Computed values

Zr5TaC2N4 (P-6m2), neutral C vacancy, 48-atom cell / DFT (r2SCAN) / average outward relaxation of the first-neighbor shell around the defect 0.066 Å / largest atomic shift in the host crystal 0.094 Å
Yb2NbAsO8 (I-4m2) / DFT (r2SCAN) / directionally averaged hole effective mass (harmonic mean) 7.776 m₀ / VRH shear modulus G 56.14 GPa / Young's modulus (Voigt–Reuss–Hill average) 150.1 GPa / ΔH_mix relative to YbNbO4 (I41/amd) and YbAsO4 (I41/amd) 2.998 meV/atom / ν (Hill average) 0.336 / isotropic aggregate V_P 5.823 km s⁻¹
TiMn4Al (F-43m) / revTPSS / electronic DOS in a window of about ±0.4 eV centered on the Fermi energy 1.215 states/eV per atom
(10-10)-oriented intermetallic ZrPd4Al3 surface (R-3m), 6.3 Å thick film / DFT (r2SCAN) / electron work function 3.96 eV
Zr5NbBC4 (C2/m) / r2SCAN+SOC (remark: doubtful: it includes the strain energy of another functional's geometry) / ΔH_mix relative to Zr5NbC5 (C2/m) and Zr5NbB5 (C2/m) -26.10 meV/atom
K2PdTe2 (Immm), (100) surface, 10.0 Å film / PET-OMat-S (machine-learned potential) / E_surf 0.53 J/m^2
ScNbO4 (Pnc2) / hybrid DFT (HSE06) / calculated band gap 4.89 eV; vs observed: ScNbO4 (monoclinic wolframite-type, P2/c): band gap 4.8 eV (powder, UV-vis diffuse reflectance)
(110)-oriented intermetallic Ta8Au surface (I4/mmm), 6.8 Å thick film / DFT-PBEsol / E_surf 3.07 J/m^2